First-principles data

1. Ba3NiO4 [R-3c], Ta(Ni), site fraction 1/4: HSE03 theoretical widest gap near the Fermi level 0.914 eV, theoretical gap between filled and empty levels 0.717 eV, net spin moment of the cell 5 μB, largest spin moment on one atom 1.530 μB
2. BaCs2Sn2Te4 [C2/m], neutral H(i), 27-atom simulation cell: TASK theoretical widest gap near the Fermi level 1.644 eV, theoretical gap between filled and empty levels 0.000 eV
3. HfPtS3Se, 2D form: HSEsol theoretical widest gap near the Fermi level 1.599 eV, theoretical gap between filled and empty levels 1.599 eV
4. BiO6ScZn2 [R3], Au(Zn) (site 2 of 2), site fraction 1/8: HSE06 (remark: doubtful) theoretical widest gap near the Fermi level 1.432 eV
5. Cd2Mg2STe3 [C2]: HSE06 theoretical widest gap near the Fermi level 2.279 eV, theoretical gap between filled and empty levels 2.279 eV
6. CdMg2O4Zn [Pm], neutral Mg(Cd) (site 2 of 2), 32-atom simulation cell: HISS theoretical widest gap near the Fermi level 3.720 eV, theoretical gap between filled and empty levels 3.720 eV
7. ordered Hg0.75Zn0.25Te [Amm2], neutral V(Te) (next to 4 Hg), 32-atom simulation cell: HSE12s theoretical widest gap near the Fermi level 1.135 eV, theoretical gap between filled and empty levels 1.135 eV
8. Cd2MgSeTe2 [Imm2], In(Cd) (next to 2 Se and 2 Te), site fraction 1/10: PBEsol theoretical widest gap near the Fermi level 0.656 eV, theoretical gap between filled and empty levels 0.000 eV
9. Al3InMg2O8 [C2/m], Sc(Al) (4-fold site), site fraction 1/6: PBE0 theoretical widest gap near the Fermi level 5.961 eV, theoretical gap between filled and empty levels 5.961 eV
10. Ti2PtNiGe2 [Pm]: HISS theoretical widest gap near the Fermi level 0.745 eV, theoretical gap between filled and empty levels 0.745 eV
11. La2MgO4 [Cmce], Ga(Mg), site fraction 1/4: HSE06 theoretical widest gap near the Fermi level 3.523 eV, theoretical gap between filled and empty levels 0.000 eV
12. Cd2MgSe2Te [P3m1], neutral H(i), 24-atom simulation cell: r²SCAN theoretical widest gap near the Fermi level 0.769 eV, theoretical gap between filled and empty levels 0.000 eV
13. AgGaHg2S4 [I-42m], Pb(Ag), site fraction 1/4: HSE06 theoretical widest gap near the Fermi level 0.776 eV, theoretical gap between filled and empty levels 0.000 eV
14. cubic KO3Ta, neutral O(i), 40-atom simulation cell: HSE06 theoretical widest gap near the Fermi level 3.143 eV, theoretical gap between filled and empty levels 3.143 eV [measured: undoped KO3Ta (perovskite, Pm-3m): band gap = 3.5 eV]
15. BiSiTe3, neutral Te(Bi) in a sheet, 30-atom simulation cell: HSE06 theoretical widest gap near the Fermi level 1.122 eV, net spin moment of the cell 1 μB, largest spin moment on one atom 0.333 μB
16. MgMoN2 [P6_3/mmc]: r2SCAN+D3(BJ)-ATM theoretical widest gap near the Fermi level 0.859 eV, theoretical gap between filled and empty levels 0.859 eV
17. ClCs2ORb [Cmcm]: HSE06+SOC theoretical widest gap near the Fermi level 2.300 eV, theoretical gap between filled and empty levels 2.300 eV
18. InSiTe3, neutral V(In) in a sheet, 30-atom simulation cell: HSEsol (remark: doubtful: the run may have ended in a false, metastable or unconverged electronic or spin state) theoretical widest gap near the Fermi level 0.852 eV, net spin moment of the cell 1 μB, largest spin moment on one atom 0.105 μB
19. KSnBr3 [Cmcm], neutral K interstitial, 30-atom cell: HSE06 theoretical widest gap near the Fermi level 2.771 eV, theoretical gap between filled and empty levels 0.000 eV
20. Ba2ZnAsSb [P21/m]: HSE06 theoretical widest gap near the Fermi level 0.918 eV, theoretical gap between filled and empty levels 0.918 eV
21. AlGa2InSe4 [P3m1]: HSE06+D3(BJ) theoretical widest gap near the Fermi level 1.551 eV, theoretical gap between filled and empty levels 1.551 eV
22. Ca3InNa3P4 [P6_3mc], Tl(In), site fraction 1/4: PBEsol theoretical widest gap near the Fermi level 0.786 eV, theoretical gap between filled and empty levels 0.786 eV
23. K2PtC6N6 [P-31m], Ge substituting for C, 1 in 18: HSE06 theoretical widest gap near the Fermi level 4.201 eV, theoretical gap between filled and empty levels 4.201 eV
24. Ga5AlN2P4 [Cm], S substituting for N (site 1 of 2), 1 in 6: optB88-vdW theoretical widest gap near the Fermi level 0.449 eV, theoretical gap between filled and empty levels 0.000 eV
25. Cu2S4TaTl [Pm], Zr(Ta), site fraction 1/4: HSE06 theoretical widest gap near the Fermi level 2.576 eV, theoretical gap between filled and empty levels 0.000 eV
26. Cu3Mo2O9 [P-1], Zn(Cu) (site 1 of 3), site fraction 1/6: N12-SX (remark: doubtful) theoretical widest gap near the Fermi level 3.236 eV, theoretical gap between filled and empty levels 3.236 eV, net spin moment of the cell 3 μB, largest spin moment on one atom 0.737 μB
27. ordered WSe1.5Te0.5 [P2/m], As(Te), site fraction 1/4: LDA (remark: doubtful) theoretical widest gap near the Fermi level 0.769 eV
28. Cu3Ga3Se2Te4 [Cc]: HISS theoretical widest gap near the Fermi level 1.438 eV, theoretical gap between filled and empty levels 1.438 eV
29. Al2GaIn3N6 [R3], B(Ga), site fraction 1/4: r2SCAN0 theoretical widest gap near the Fermi level 2.858 eV, theoretical gap between filled and empty levels 2.858 eV
30. spinel CdIn2Se4, neutral In(Cd), 28-atom simulation cell: TM theoretical widest gap near the Fermi level 0.287 eV, theoretical gap between filled and empty levels 0.000 eV [measured: undoped CdIn2Se4 (P-42m): band gap = 1.55 eV (photocurrent spectral response in a photoelectrochemical cell)]
31. B8 MgTe, Be(Mg), 12.5% Be-doped: MS-PBEl theoretical widest gap near the Fermi level 1.385 eV, theoretical gap between filled and empty levels 1.385 eV [measured: undoped MgTe (F-43m): band gap = 3.6 eV]
32. H2CuSeO5 [P-1], F substituting for O (site 5 of 5), 1 in 20: r²SCAN theoretical widest gap near the Fermi level 1.549 eV, theoretical gap between filled and empty levels 0.938 eV